Simulation summary

| crystal | space group | expt. | method | result |
|---|---|---|---|---|
| C49 TiSi2 | Cmcm | TiSi2 (Fddd): volume = 14.14 Å³/atom (diffraction) | r²SCAN | V/N 14 Å³/atom |
| Cs2Na2HfSe4 | C222 | - | GGA-PBEsol | hole effective mass (harmonic mean over directions) 1.281 m_e |